HfO2 [P42/nmc], at 2.5 GPa by DFT (PBE) → V/N 11.1 Å^3/atom; vs lab value: HfO2 (P21/c) at ambient pressure: volume = 11.53 Å³/atom (diffraction)
thallium bismuth ditelluride [R-3m] by DFT-LDA → V/N 33.2 Å^3/atom
AsB3NP [Cm], at 5 GPa by r2SCAN meta-GGA → V/N 10.1 Å^3/atom
O6PbSn2Sr [I-42m] by r²SCAN+rVV10 → V/N 13.2 Å^3/atom
high-temperature hexagonal caesium copper trichloride [P63/mmc], at 1 GPa by SevenNet-0 (machine-learned potential) → V/N 26.2 Å^3/atom; vs lab value: CsCuCl3 (P6122) at ambient pressure: volume = 26.94 Å³/atom (diffraction)
AlGaN2 [P3m1], -1% (0001) biaxial strain by DFT (PBEsol) → V/N 10.8 Å^3/atom
MoSnTe4 [P2/m] by optB88-vdW → V/N 30.9 Å^3/atom
Cd3Se2Sn2Te3 [I4mm], at 2 GPa by PET-OMat-S (machine-learned potential) → V/N 27.3 Å^3/atom
AgCu2Ni [F-43m], at 10 GPa by EAM (force field) → V/N 12.7 Å^3/atom
Cd3HgS3Se [Pm] by DFT (PBE) → V/N 26.7 Å^3/atom
double perovskite Ba2MnMoO6 [Fm-3m] by PET-OMat-S (machine-learned potential) → V/N 14.2 Å^3/atom; vs lab value: volume = 13.62 Å³/atom (diffraction)
body-centered cubic elemental tantalum, at 2 GPa by r2SCAN meta-GGA → V/N 18.0 Å^3/atom; vs lab value: Ta (Im-3m) at ambient pressure: volume = 18.01 Å³/atom (diffraction)